At the PBEsol level, CoNi3Sn2 in P-3m1, No. 164 (-1.2% (0001) biaxial strain) shows a density of states within about 0.2 eV of the Fermi level of 0.656 states/eV per atom, an energy relative to the unstrained cell of 5.070 meV/atom and a mean in-plane stress, positive in tension of -5.224 GPa.

According to LAK, La2CoNiCu2Si4 in P4mm, No. 99 (remark: doubtful) has a density of states within about 0.2 eV of the Fermi level of 0.487 states/eV per atom.

According to vdW-DF-cx+U+SOC, SbTiO3 in R3m has a magnetic moment of 0.2 μB/atom.

In experiments on Ga2Te5 (I4/m), the smallest direct gap is 1.36 eV (film, optical absorption corrected for scattering). According to HSE06+D3, Ga2Te5 in Cmc2_1, No. 36 (+1.6% strain applied along the [100] axis) has a calculated smallest direct gap of 1.404 eV.

At the r²SCAN level, GaIn2N3 in Imm2, No. 44 shows a calculated band gap of 0.4 eV.

According to PBEsol, Hg5ZnS4TeSe in Pm, No. 6 has a volume of 26 Å³/atom.

According to r²SCAN, Hf6RhPb2 in P-62m, No. 189 (+2% [0001] uniaxial strain, lateral dimensions fixed) has a calculated band gap of 0.0 eV.

According to MACE-MPA-0 (machine-learned potential), Cr2GaN in R3m has a volume of 11 Å³/atom.

According to r²SCAN, Sc2CuAgO4 in C2/m, No. 12 has an electron effective mass of 0.68 m_e.

According to PET-OMat-S (machine-learned potential), La3IrCuNiAl3 in P-62m, No. 189 has a formation energy of -0.6 eV/atom.

When unstrained NbS3 (type II, P21/m) is measured, the band gap is 0.38 eV (Peierls gap 2Δ of the charge-density-wave state). According to SCAN+rVV10, NbS3-I in P-1 (-1.6% biaxial strain in the (001) plane) has a calculated smallest direct gap of 0.891 eV.

At the PBEsol+SOC level, MnMo in P4/nmm, No. 129 (using the MnCr cell parameters) shows a magnetic moment of 0.4 μB/atom.